Computed values

* MnGeS2 in Pmmm: WC largest spin moment on one atom 3.990 μB
* CuMnSeTe in Fmm2, orthorhombic: rev-vdW-DF2 (remark: not the ground state; doubtful) density of states within about 0.4 eV of the Fermi level 0.718 states/eV per atom, spin polarisation near the Fermi level -2.18 %
* ordered W0.5Mo0.5N in P3m1, trigonal: r2SCAN+rVV10 density of states within about 0.2 eV of the Fermi level 0.616 states/eV per atom
* Zn2HfSiO6 in R3, rhombohedral: GGA-PBE (remark: doubtful: it includes the strain energy of another functional's geometry) energy of formation -2.27 eV per atom
* ordered K0.5Rb0.5Au in Fm-3m, cubic, -0.8% biaxial strain in the (001) plane: MACE-MPA-0 (machine-learned potential) lowest optical phonon at the zone centre (negative if imaginary) 23.66 cm⁻¹
* rock-salt ScN, +2% uniaxial strain along [001]: HSE (remark: doubtful: the step to a band edge, which was taken from another method's bands, may not hold here) computed smallest direct gap 2.006 eV [experiment: unstrained ScN (rock-salt, Fm-3m): smallest direct gap = 2.1 eV]
* Cs2SnPbBr3Cl3 in Pmmm, orthorhombic: MACE-MPA-0 (machine-learned potential) energy of formation -1.51 eV per atom
* Al2Ga2P3As in Pm, monoclinic: MACE-MPA-0 (machine-learned potential) volume 21.6 Å³ per atom
* Mg4Zn3O7 in Imm2, orthorhombic: rigid-ion Morse (force field) (remark: without LO-TO splitting) top optical phonon 694 cm⁻¹
* MnPtF6 in R-3: PET-OMat-S (machine-learned potential) (remark: not the ground state) elastic constant C44 32.34 GPa
* 15R-ZnS, started as R3m (form 2): PW91 (remark: doubtful: it includes the strain energy of another functional's geometry) energy of formation -0.85 eV per atom [experiment: ZnS (phase not stated): formation enthalpy = -205.6 kJ/mol (298 K)]
* RbIn3Se2 in P6/mmm, hexagonal: GGA-PBEsol energy of formation -0.33 eV per atom
* AuGaCl4 in C2/m, monoclinic, at 2 GPa: GW (G0W0@PBEsol) computed band gap 3.80 eV
* ZnSe in P6_3/mmc, hexagonal: WC volume 18.8 Å³ per atom [experiment: ZnSe (F-43m): volume = 22.76 Å³/atom (diffraction)]
* CuBiPI in R3m, rhombohedral: LDA lowest optical phonon at the zone centre (negative if imaginary) 59.55 cm⁻¹
* ZrSiO4 in P4/nbm: GGA-PBEsol hole mass (harmonic mean over directions) 1.878 m_e
* AlBP2 in P3m1, +2% biaxial strain in the (0001) plane: r²SCAN computed smallest direct gap 1.041 eV
* Co3Ni2Si10 in C2/m, monoclinic, -1% uniaxial strain along [001]: r²SCAN density of states within about 0.4 eV of the Fermi level 0.194 states/eV per atom, energy relative to the unstrained cell 1.272 meV/atom, uniaxial stress, positive in tension -3.176 GPa
* ScGaTe3 in P3m1: PBE+D3(BJ) (remark: without LO-TO splitting) top optical phonon 298 cm⁻¹
* BiInO2Te in I4mm, tetragonal: GGA-PBE density of states within about 0.2 eV of the Fermi level 0.181 states/eV per atom
* CdCl2 in R-3m, rhombohedral, +2% biaxial strain in the (0001) plane: PBE+D3(BJ) (remark: without LO-TO splitting) top optical phonon 217 cm⁻¹
* B4PSb3 in Amm2, orthorhombic: PBEsol+D3 computed band gap 0.50 eV
* MnCoPtNi in Pmm2, orthorhombic: GGA-PBEsol longest distance from Ni to its first shell of neighbours 2.656 Å
* Fe5Co2Pd3 in P4/mmm, tetragonal: MACE-MPA-0 (machine-learned potential) elastic constant C44 99.96 GPa